PET-OMat-S (machine-learned potential) gives AlPd2La (space group No. 166) a volume of 21.1 Å³ per atom.
SevenNet-0 (machine-learned potential) predicts that hexagonal CoS has a volume of 12.5 Å³ per atom. Experiment gives CoS (P63/mmc) a volume of 12.66 Å³/atom (diffraction).
GFN1-xTB (tight binding) gives Al2GaPAs2 (space group No. 156) (at 2 GPa) a volume of 21.5 Å³ per atom.
DFT-PBEsol gives ordered In0.625Al0.375P0.625As0.375 (space group No. 156) a volume of 24.4 Å³ per atom.
rVV10 predicts that CdI2-type SiS2 (space group No. 164) (+3% biaxial strain in the (0001) plane) has a volume of 19.5 Å³ per atom. Experiment gives unstrained SiS2 (I-42d) a volume of 21.34 Å³/atom (diffraction).
PET-OMat-S (machine-learned potential) gives SnAgBaNaS4 (space group No. 82) (at 3 GPa) a volume of 24.6 Å³ per atom.
DFT (LDA) predicts that NiCaBa (space group No. 11) (+2% uniaxial strain along [100]) has a volume of 31.3 Å³ per atom.
DFT (LDA) predicts that C40 VSi2 (space group P6222) (+2.4% uniaxial strain along [11-20]) has a volume of 12.5 Å³ per atom. As measured, unstrained VSi2 (P6422) has a volume of 12.82 Å³/atom (diffraction).